## KYF₄ [R3̄m, no. 166]
DFT-PBE results
bulk modulus K: 49 GPa

## VMn [Pm3̄m, no. 221]
DFT-PBEsol results
bulk modulus K: 267 GPa

## TiInO3 [R3c]
PET-OMat-S (machine-learned potential) results
bulk modulus K: 118 GPa

## RbLiClBr [R3m, no. 160]
SevenNet-l3i5+D3(BJ) (machine-learned potential) results
bulk modulus K: 22 GPa

## Ga₃AlN₂Sb₂ [Cm, no. 8]
PET-MAD-S 1.6 (machine-learned potential) results
bulk modulus K: 85 GPa

## Ga₂PSb [P4̄m2, no. 115]
DFT (LDA) results
bulk modulus K: 69 GPa

## B5N3As2 [Imm2]
GFN1-xTB (tight binding) results
bulk modulus K: 242 GPa

## La₄N₂Se₃ [Pnnm, no. 58]
MACE-MPA-0+D3(BJ) (machine-learned potential) results
remark: doubtful: it relaxed to a cell whose proportions differ from the given one's by over 8%
bulk modulus K: 48 GPa

## Ti₇CN₆ [R3̄m, no. 166]
PET-OMat-S (machine-learned potential) results
bulk modulus K: 270 GPa

## CaZnO2 [P-6m2]
DFT-PBE results
bulk modulus K: 101 GPa

## B2 TiRu [Pm-3m]
DFT-PBEsol results
bulk modulus K: 238 GPa

## SnSi2GeS8 [P2]
MACE-MPA-0 (machine-learned potential) results
remark: doubtful: it relaxed to a cell whose proportions differ from the given one's by over 8%
bulk modulus K: 7 GPa

## PbSi₃C₂Ge₂ [Cmm2, no. 35]
PET-MAD-S 1.6 (machine-learned potential) results
bulk modulus K: 93 GPa

## InTe [I4/mcm, no. 140]
DFT (LDA) results
bulk modulus K: 30 GPa
observed: bulk modulus 28.7 GPa (high-pressure diffraction)

## CSi2 [P-3m1]
PET-MAD-S 1.6 (machine-learned potential) results
bulk modulus K: 133 GPa

## Zn₄InAlO₇ [P6₃/mmc, no. 194]
DFT-PBE results
bulk modulus K: 145 GPa